Simulation summary

AcLaTl₂Se₃S [Pm]; MACE-MPA-0 (machine-learned potential); transverse speed of sound in a polycrystal 1.584 km/s; elastic Debye temperature 162.5 K
Mg₂Pd [I4/mcm]; BEEF-vdW; volume 19.5 Å³/atom
CaPdF₆ [Fm3̄m], +2% (111) biaxial strain; vdW-DF-cx; calculated band gap 1.83 eV
hexagonal-diamond germanium, -1.2% (112̄0) biaxial strain; PBEsol; volume 22.6 Å³/atom [experiment: unstrained Ge (Fd-3m): volume = 22.63 Å³/atom (diffraction)]
PdAlTe₄ [C2/m], -0.8% (001) biaxial strain; r2SCAN; longest distance from Te to its first shell of neighbours 2.773 Å
SrBaAgBi [F-43m], on the lattice of SrCaAgBi; HSE06 (remark: doubtful: the gap is so narrow that the bands may be crossed or inverted); calculated smallest direct gap 0.720 eV
HgZnSeTe [R3m]; PET-OMat-S (machine-learned potential); formation energy -0.32 eV/atom
ordered WGe₀.₂₅Si₁.₇₅ [P4mm]; r2SCAN; formation energy -0.25 eV/atom
Cu₂CdGeS₂Se₂ [Fmm2]; evGW@r2SCAN; calculated band gap 0.70 eV
K2ZnPbO4 [P2/m]; evGW@r2SCAN; calculated band gap 3.18 eV
magnesium selenide (MgSe) [R3m], +0.8% strain applied along the [11̄00] axis; r2SCAN; mean transverse strain -0.271 %
V2CSn MAX phase [P63/mmc]; HISS; calculated band gap 0.00 eV